rVV10 run on BiSb3P4O4 (P1) finished: average volume per atom = 21 Å³ per atom
HSE06+D3(BJ) run on VS2 (R3m) (remark: without LO-TO splitting) finished: top zone-centre optical mode = 484 cm⁻¹ [experimental value: VS2 (P-3m1): highest zone-centre phonon = 390 cm⁻¹ (powder, 5 K, far-infrared absorption in a CsI pellet)]
LDA run on YSi2 (P6/mmm), -0.8% uniaxial strain along [0001] finished: density of states within about 0.2 eV of the Fermi energy = 0.570 states/eV per atom, average Fermi velocity = 7.045 10⁵ m/s, strain energy = 0.372 meV/atom, uniaxial normal stress (compression negative) = -1.130 GPa
PBEsol run on Fr2AsOCl5 (I4mm) (remark: doubtful) finished: directional harmonic mean hole mass ⟨1/m_h*⟩⁻¹ = 7.802 m_e
HSE06 run on Zn2NiAg (P4/mmm) finished: density of states within about 0.2 eV of the Fermi energy = 0.364 states/eV per atom, average Fermi velocity = 8.215 10⁵ m/s
M05-2X run on beta-Ge3N4 (P63/m), under biaxial strain of -3% in the (10-10) plane, other dimensions fixed finished: calculated band gap E_g = 7.6 eV
PBEsol run on Al6GaP4As3 (R3m), (11-20) in-plane biaxial strain of +1% finished: lowest optical-branch frequency at the BZ center (negative for an imaginary mode) = 43.92 cm⁻¹, ε_∞ (isotropic average) = 9.217, static refractive index n(0) averaged over directions = 3.036
PBEsol run on tau-AlMn, uniaxially strained by +1% along [100] finished: net magnetization = 1.1 μ_B/atom
PBEsol+DMFT run on NiLaSi (I41md) finished: calculated band gap E_g = 0.0 eV [experimental value: band gap = 0 eV (a metal, no gap)]
rev-vdW-DF2 run on ordered Mg0.25Zn0.75GeAs2 (P1), at the lattice parameters of MgZn3Si4As8 finished: calculated band gap E_g = 0.4 eV
PET-OMAD-S (machine-learned potential) run on HfSc2MgN4 (P2/m), uniaxially strained by +3% along [100] finished: average volume per atom = 11 Å³ per atom
LDA+SOC run on KNaAsH (P3m1) finished: calculated minimum direct band gap = 0.823 eV
r2SCAN run on InCuCd2S4 (I-42m) finished: conduction-band effective mass = 0.11 m_e
r2SCAN run on IrRbLiKH6 (F-43m) (remark: without LO-TO splitting) finished: top zone-centre optical mode = 2229 cm⁻¹
PBEsol run on ordered In0.8Al0.2N (R3m) finished: E_form = -0.2 eV atom⁻¹
HSE06 run on L10 VIr (P4/mmm), +3.6% shear strain between [110] and [001] (remark: without LO-TO splitting) finished: top zone-centre optical mode = 263 cm⁻¹
HISS run on RbCsHOCl (P1), under biaxial strain of +1.5% in the (001) plane, other dimensions fixed finished: calculated minimum direct band gap = 5.557 eV, strain energy = 1.585 meV/atom, direction-averaged in-plane stress σ_ip (positive for tension) = 0.567 GPa
Stillinger-Weber (force field) run on Zn5HgTe6 (P3m1) finished: elastic stiffness coefficient c44 = 16.56 GPa, Voigt-Reuss-Hill Poisson ratio ν_VRH = 0.332, longitudinal wave speed c_L in a polycrystal = 3.498 km s⁻¹, polycrystalline transverse sound velocity = 1.755 km s⁻¹, Debye temperature from elastic constants = 190.3 K
LDA run on ZnCdMgO3 (P63mc) finished: calculated minimum direct band gap = 0.561 eV
PET-OMAD-S (machine-learned potential) run on BiMo3 (Pm-3n) finished: compression modulus = 212 GPa
r2SCAN run on GaAl4N5 (Imm2), +1% uniaxial strain along [100] finished: average volume per atom = 11 Å³ per atom
SevenNet-l3i5 (machine-learned potential) run on RbAgTe (P63/mmc) finished: Hill shear modulus = 11.71 GPa, Young's modulus E in the Hill approximation = 29.79 GPa, elastic stiffness coefficient c11 = 55.50 GPa, elastic stiffness coefficient c12 = 24.33 GPa, elastic stiffness coefficient c13 = 9.52 GPa, elastic stiffness coefficient c33 = 23.36 GPa
PET-OMAD-S (machine-learned potential) run on Bi3Ga2In (I-4m2) (remark: without LO-TO splitting) finished: top zone-centre optical mode = 174 cm⁻¹
LDA run on SnSe (P63mc), at the lattice parameters of GeSe finished: density of states within about 0.2 eV of the Fermi energy = 0.323 states/eV per atom